Calculated properties

Na4Y3InO8 (space group No. 5) by DFT-HSE06 => computed VBM–CBM gap 4.96 eV
AlHF2 (space group Cc) by DFT-HSE06 => computed VBM–CBM gap 6.82 eV
BaTa2O6 (space group No. 123) by r2SCAN+rVV10 => computed VBM–CBM gap 2.70 eV [experiment: BaTa2O6 (orthorhombic): band gap = 4.1 eV]
CaYGe3 (space group No. 71) by DFT-r2SCAN => computed VBM–CBM gap 0.00 eV
B2AsP (space group R3m) by DFT-HSE06 => computed VBM–CBM gap 1.75 eV
NdPt2Si2 (space group P4/nmm) by DFT-r2SCAN (remark: 4f levels left out) => computed VBM–CBM gap 0.00 eV
Be3Te2Br2 (space group No. 122) by DFT-HSE06 => computed VBM–CBM gap 3.68 eV
Cs2GeCl6 (space group Fm-3m) by vdW-DF-cx => computed VBM–CBM gap 2.08 eV
SrInS2F (space group No. 59) by DFT-HSE06 => computed VBM–CBM gap 1.78 eV
Hf12Ti9Mo4Sn15 (space group No. 162) by DFT (LDA) => computed VBM–CBM gap 0.00 eV
PbSbO2Cl (space group Cmcm) by HSE06+D3 => computed VBM–CBM gap 2.75 eV
Li2PbZnO4 (space group No. 7) by r2SCAN+rVV10 => computed VBM–CBM gap 1.33 eV
SmPdAl (space group P-62m) by DFT-r2SCAN (remark: 4f levels left out) => computed VBM–CBM gap 0.00 eV
BaCu4Se3 (space group No. 166) by DFT-HSE06 => computed VBM–CBM gap 0.60 eV
AgGeCl3 (space group No. 146) by r2SCAN+rVV10 => computed VBM–CBM gap 2.75 eV
SiO(SO4) (space group No. 15) by DFT-HSE06 => computed VBM–CBM gap 7.47 eV
ScCu2Si2 (space group I4/mmm) by DFT-r2SCAN => computed VBM–CBM gap 0.00 eV
LiAlAs2O7 (space group No. 5) by DFT-HSE06 => computed VBM–CBM gap 5.58 eV
Ti(SO3)(SO4) (space group No. 143) by G0W0 with spin-orbit coupling => computed VBM–CBM gap 4.55 eV
BaZn4O5 (space group Cmmm) by DFT-HSE06 => computed VBM–CBM gap 2.83 eV
Ba2OSe (space group P4/nmm) by DFT-HSE06 => computed VBM–CBM gap 3.07 eV
adamite (Zn2(AsO4)(OH)) by r2SCAN+rVV10 => computed VBM–CBM gap 2.73 eV
HfBePb (space group No. 63) by r2SCAN+rVV10 => computed VBM–CBM gap 0.00 eV
CaTa6Ru3 (space group No. 123), spin polarization neglected by DFT-r2SCAN => computed VBM–CBM gap 0.00 eV
AcAlGe (space group I41md) by DFT-r2SCAN => computed VBM–CBM gap 0.00 eV
chalcopyrite ZnGeP2 (space group No. 122) by HSE06+D3 => computed VBM–CBM gap 1.87 eV [experiment: band gap = 2.05 eV (experimental pseudodirect gap quoted from Landolt-Börnstein)]
BiCd2O2(PO4) (space group No. 62) by DFT-r2SCAN => computed VBM–CBM gap 3.09 eV
BaPdPb (space group No. 62) by DFT-r2SCAN => computed VBM–CBM gap 0.00 eV
NbO (space group No. 221) by DFT-r2SCAN => computed VBM–CBM gap 0.00 eV [experiment: band gap = 0 eV (a metal, no gap)]
CsCuAu2S2 (space group No. 12) by DFT-HSE06 => computed VBM–CBM gap 2.07 eV
Y2Co (space group No. 140) by DFT-r2SCAN => computed VBM–CBM gap 0.00 eV
CaP2SO9 (space group No. 4) by DD-r2SCANH => computed VBM–CBM gap 10.10 eV